DFT (PBE) gives orthorhombic PdNiSi2 (Pmc2_1) (in the CoNiSi2 lattice) a density of states within about 0.2 eV of the Fermi energy of 0.256 states/eV per atom.
DFT (PBEsol) predicts that L21 Ni2MnGa ((111)-plane biaxial strain: +1.5%) has a density of states within about 0.2 eV of the Fermi energy of 0.687 states/eV per atom, a Fermi velocity averaged over the Fermi surface of 4.197 10⁵ m/s, a spin polarization near the Fermi level of -31.71 %, a highest spin moment of any atom of 3.218 Bohr magnetons, a strain energy Es of 6.260 meV per atom and an average in-plane stress (tensile positive) of 5.531 GPa. When unstrained Ni2MnGa (L2_1, Fm-3m) is measured, the ordered moment is 2.74 μB (for Mn, extrapolated to 0 K, polarised neutron scattering).
DFT (PBEsol) predicts that cubic CaSO4 (F-43m) (ε_[001] = -0.5%, uniaxial) has a strain energy Es of 0.028 meV per atom and a uniaxial stress (tension positive) of -0.039 GPa.
PBE+D3(BJ) predicts that trigonal Al2PSb (P3m1) (remark: doubtful: it includes the strain energy of another functional's geometry) has a ΔHf of -0.24 eV/atom.
rVV10 gives 2H-WSe2 a lattice parameter a of 3.352 Å, a cell length c of 13.18 Å, a theoretical density of 8.849 g/cm^3 and a mean nearest-neighbour distance of 2.574 Å. In the lab, it shows a = 3.277, c = 12.947 Å (X-ray diffraction) and a density of 9 g/cm³ (hexagonal).
GFN1-xTB (tight binding) predicts that moissanite-6H (SiC) has a total-energy difference E − E_P63/mmc of -415.4 meV per atom.
PET-OMat-S (machine-learned potential) gives NaSb (F-43m) a volume of 46.7 Å3/atom. Experiment gives NaSb (P21/c) a volume of 29.80 Å³/atom (diffraction).
MACE-MPA-0 (machine-learned potential) predicts that tetragonal LuBi2O4Cl (P4/mmm) has a volume of 16.9 Å3/atom. Measurements on it find a volume of 16.18 Å³/atom (diffraction).
LAK gives orthorhombic HfNbSi4 (Amm2) (remark: doubtful: it includes the strain energy of another functional's geometry) a ΔHf of -0.35 eV/atom.
LAK predicts that an ultrathin sheet of ScAlO3 has an electron effective mass of 0.74 m₀.
DFT (PBE) gives B11 TiAg a density of states within about 0.2 eV of the Fermi energy of 0.494 states/eV per atom.
DFT (PBEsol) gives rhombohedral Ir3PdFe3 (R3) (remark: doubtful) a density of states within about 0.2 eV of the Fermi energy of 1.176 states/eV per atom.
DFT (PBE) gives rhombohedral CsLiNb2O6 (R3m) a hole effective mass (harmonic mean over directions) of 1.894 m₀.
DFT (PBE) gives tetragonal AgAlTe2 (I-42d) (remark: doubtful) a static k value of 10.9.
RPBE predicts that trigonal CdZn2S3 (P3m1) (ε_[1-100] = -3.6%, uniaxial) has a hole effective mass (harmonic mean over directions) of 0.551 m₀.
DFT (PBE) predicts that monoclinic Ti3Mo5CN7 (Cm) ((010)-plane biaxial strain: +2.4%) has a volume of 10.3 Å3/atom.
PBE+D3(BJ) gives hexagonal Li4C2N3F3 (P-62m) a theoretical density of 2.087 g/cm^3, a mean nearest-neighbour distance of 1.579 Å, a lattice parameter a of 4.821 Å and an average distance from the Li site to its 3 nearest neighbors of 2.031 Å.
PET-MAD-S 1.6+D3(BJ) (machine-learned potential) gives trigonal GeSSe (P3m1) a C44 of 8.65 GPa.
PBE+D3(BJ) predicts that monoclinic Bi2Sb2SeTe5 (Cm) has a ΔHf of -0.19 eV/atom.
HSE06@PBE predicts that rhombohedral BaAl2ZrO6 (R32) has a calculated energy gap of 4.95 eV.
RPBE+D3 gives orthorhombic Cu5ZnO6 (Amm2) (remark: doubtful: it includes the strain energy of another functional's geometry) a ΔHf of -0.47 eV/atom.
HSE06@PBE gives an ultrathin sheet of WMoSe4 a calculated energy gap of 2.08 eV.
DFT (PBEsol) gives GaAl2AsSb2 (Imm2) (at 1.5 GPa) a lattice parameter a of 4.211 Å, a lattice parameter b of 12.61 Å, a cell length c of 5.935 Å, a theoretical density of 4.658 g/cm^3, a mean nearest-neighbour distance of 2.511 Å and a shortest bond length from Sb to its first coordination sphere of 2.621 Å.
DFT (PBE) predicts that orthorhombic TiReB (Fmmm) has a calculated energy gap of 0.00 eV.